DFT results

Formula & Symmetry & System & Functional & Remark & Result & measured \\
\hline
boron nitride & Fmm2, orthorhombic & two-dimensional structure, 4 ML & r2SCAN meta-GGA & - & ionisation energy 5.91 eV & - \\
SrPbTi2O6 & Pmm2 & neutral O vacancy (site 1 of 4), 30-atom cell & DFT (PBE) & doubtful & net magnetic moment of the simulation cell (spin only) 0.144 μB; largest single-site spin moment (m_max) 0.020 μB & - \\
MgHgSeTe(11-20) slab & R3m, rhombohedral & d_slab = 8.9 Å & r2SCAN meta-GGA & - & ⟨dNN⟩ 2.630 Å; film thickness (nucleus to nucleus) 7.691 Å; minimum interatomic distance 2.521 Å & - \\
HfTiV2O8 & C222, orthorhombic & - & DFT (PBEsol) & - & V/N 11.6 Å^3/atom & - \\
Ta2O5 & Pmmn & (010) surface, 19.7 Å film & HSEsol & - & ionisation energy 6.70 eV & - \\
KMgAs(100) slab & P4/nmm, tetragonal & d_slab = 4.6 Å & GLLB-SC & - & calculated direct gap Eg,dir 3.260 eV & - \\
Ge7Sn & P3m1 & Bi substituting for Sn, 1 in 4 & LAK & - & calculated HOMO-LUMO gap 0.000 eV & - \\
Mg2AgLa & Fm-3m, cubic & - & r2SCAN meta-GGA & - & V/N 23.6 Å^3/atom & - \\
BiSb3Se2Te4 & Pm, monoclinic & two-dimensional structure, 2 ML & r2SCAN+D3(BJ) & doubtful & ionisation energy 4.59 eV & - \\
wurtzite indium(III) nitride & - & Mg_{In}, site fraction 1/18 & MACE-MPA-0 (machine-learned potential) & - & substitution energy -1.35 eV & - \\
HfZr2CN2(10-10) slab & P-3m1, trigonal & d_slab = 5.6 Å & r2SCAN meta-GGA & - & DOS within ~0.2 eV of EF 0.493 states/eV per atom & - \\
Zn3SSe2(11-20) slab & P3m1, trigonal & d_slab = 8.0 Å & DFT (PBE) & - & ionisation energy 5.84 eV & - \\
BiSbSeTe2 & - & sheet & DFT-LDA & - & calculated largest Eg near the Fermi energy 0.615 eV; calculated HOMO-LUMO gap 0.615 eV & - \\
LiC & Immm, orthorhombic & B_{C}, biaxial ε∥ = -1.5% on (100), doping level 1/16 & PET-OMat-S (machine-learned potential) & - & substitution energy 2.31 eV & - \\
Mg2CdZnO4 & P4mm, tetragonal & - & DFT (PBEsol) & - & low-frequency dielectric constant 24.2 & - \\
VCr2AlO6 & R3 & - & DFT (PBE) & not the ground state & lattice parameter along the a axis 4.984 Å; cell length c 13.56 Å; calculated density 4.745 g/cc; ⟨dNN⟩ 1.941 Å; average nearest-neighbor distance around Cr (CN = 6) 2.012 Å & - \\
YIn3N4 & Pm-3m, cubic & - & PET-OMat-S (machine-learned potential) & - & V/N 13.6 Å^3/atom & - \\
SrZn2Sb2 & P-3m1, trigonal & - & PET-OMat-S (machine-learned potential) & - & V/N 28.0 Å^3/atom & volume 27.06 Å³/atom (diffraction) \\
ZrGeTe4 & Cmc21 & neutral Zr vacancy, 36-atom cell, from the pure elements & MACE-MPA-0 (machine-learned potential) & - & formation energy E_f 3.99 eV & - \\
HfN & P63/mmc & S substituting for N, under -3% of biaxial strain in the (0001) plane, 1 in 18 & r2SCAN meta-GGA & - & DOS within ~0.4 eV of EF 0.283 states/eV per atom & - \\
CdHg3I3Br5 & Pmm2 & - & PBE+D3(BJ) & - & calculated energy band gap 1.18 eV & - \\
ordered Ga0.5Al0.5As(11-20) slab & P3m1, trigonal & d_slab = 16.0 Å & r2SCAN meta-GGA & - & ⟨dNN⟩ 2.435 Å; film thickness (nucleus to nucleus) 14.41 Å; minimum interatomic distance 2.394 Å & - \\
In2Ga2AlSb5 & Cm & - & RPBE+D3 & - & calculated energy band gap 0.00 eV & - \\
rock-salt muriate of potash(001) slab & Fm-3m, cubic & d_slab = 12.5 Å & DFT (PBEsol) & doubtful & minimum interatomic distance 3.091 Å & - \\
Co & Fm-3m & (111) surface, 18.3 Å film & MEAM (force field) & - & surface formation energy 2.09 J/m^2 & Co (Fm-3m): mean surface energy 2.282 J/m² (high temperature, near melting point) \\
HfTi2N2O & I4mm, tetragonal & Ti_{Hf}^0, 30-atom simulation cell, with respect to the elemental phases & optB88-vdW & doubtful: it includes the strain energy of another functional's geometry & formation energy E_f -0.26 eV & - \\
Cu4Al3(11-20) slab & R-3m, rhombohedral & d_slab = 5.4 Å & RPBE & - & DOS within ~0.2 eV of EF 0.412 states/eV per atom & - \\
LaRhGe3(100) slab & I4mm, tetragonal & d_slab = 4.4 Å & r2SCAN+rVV10 & doubtful: it includes the strain energy of another functional's geometry & surface formation energy 1.25 J/m^2 & - \\
K5Ba2Sb3 & I4/mmm, tetragonal & - & DFT-LDA & - & ΔEf -0.69 eV/atom & - \\
CdZnSeTe & P3m1, trigonal & Sb_{Te} (next to 3 Cd and 1 Zn), 25% Sb doping & PBE0 & doubtful & net magnetic moment of the simulation cell (spin only) 0.000 μB; largest single-site spin moment (m_max) 0.000 μB & - \\
rock-salt BaSe & Fm-3m & (001) surface, 6.6 Å film & DFT (PBEsol) & - & surface formation energy 0.32 J/m^2 & - \\
InGaSeTe & P-6m2, hexagonal & Si_{Ga}, 1 in every 8, with -0.5% equibiaxial strain parallel to (0001) in the ordered crystal's frame & PBE+D3(BJ) & - & calculated HOMO-LUMO gap 0.000 eV & - \\